- orthorhombic strontium copper oxide Sr2Cu2O5 (space group Pbam), [100] axis strained uniaxially by +1.2%: HSE06 (remark: doubtful) theoretical band gap 0.47 eV
- orthorhombic strontium bismuth sulfide Sr2Bi2S7 (space group Imma), at 8 GPa: r2SCAN+rVV10 theoretical band gap 0.00 eV
- WPd3 (space group Pm-3m): HSE06 theoretical band gap 0.00 eV
- orthorhombic Co5CuIn6 intermetallic (space group Cmmm): HISS theoretical band gap 0.00 eV
- rock-salt InN (space group Fm-3m), -2.4% biaxial strain parallel to (001): r2SCAN theoretical band gap 0.50 eV [lab value: unstrained InN (P63mc): band gap = 0.7 eV (approximate)]
- vacancy-ordered double perovskite Rb2SnCl6 (space group Fm-3m): HSE06@PBE theoretical band gap 3.87 eV [lab value: optical gap = 4.42 eV (powder, diffuse reflectance)]
- trigonal indium gallium antimonide In5GaSb6 (space group P3m1), at 6 GPa: LDA theoretical band gap 0.00 eV
- tetragonal BaAgTeF (space group P4/nmm), in the EuAgTeF lattice: r2SCANh theoretical band gap 2.56 eV
- Sc3Co2Al4 (space group P-6), no spin: optB86b-vdW theoretical band gap 0.00 eV
- monoclinic SnGe2Se3 (space group P21/m): rev-vdW-DF2 (remark: doubtful: the gap is so narrow that the bands may be crossed or inverted) theoretical band gap 0.11 eV
- K2NaYCl6 (space group R-3), -3% biaxial strain in the (0001) plane: HSE06 theoretical band gap 6.82 eV
- KBiSn2O6 (space group R3), on the lattice of KBiTi2O6: DSH theoretical band gap 4.84 eV
- Pb3SnCd2S6 (space group P-3m1): PBEsol theoretical band gap 0.41 eV
- PdAg2Zn2 (space group R-3m): HSE06 theoretical band gap 0.00 eV
- trigonal HfNb3Si2C6 (space group P3m1), in the HfTi3Si2C6 lattice: r2SCAN theoretical band gap 0.00 eV
- tetragonal Rb2SbSeCl5 (space group I4mm): HSE06 theoretical band gap 1.18 eV
- monoclinic thallium copper zirconium selenide Tl2Cu2ZrSe4 (space group C2/m), +0.5% biaxial strain parallel to (001): HSE06 theoretical band gap 0.97 eV
- hexagonal Fe6BP2 (space group P-62m), FM state: HSE06 theoretical band gap 0.00 eV
- monoclinic Au4AgAl intermetallic (space group C2/m), in the Au4AgSn lattice: r2SCAN theoretical band gap 0.00 eV
- cubic TiOsFeAl intermetallic (space group F-43m), +3.6% equibiaxial strain in (001), other strain components zero: HSE12s theoretical band gap 0.00 eV
- Cu6PbWTe8 (space group F-43m): PBEsol+U theoretical band gap 0.00 eV
- cubic CuIr7 intermetallic (space group Fm-3m), -3% equibiaxial strain in (001), other strain components zero: r2SCAN+SOC theoretical band gap 0.00 eV
- tetragonal Ti2Fe2Co2AlGa (space group P-4m2): TPSS (remark: doubtful: the gap is so narrow that the bands may be crossed or inverted) theoretical band gap 0.07 eV
- orthorhombic Ga4Al3P3As4 (space group Imm2): revTPSS theoretical band gap 1.32 eV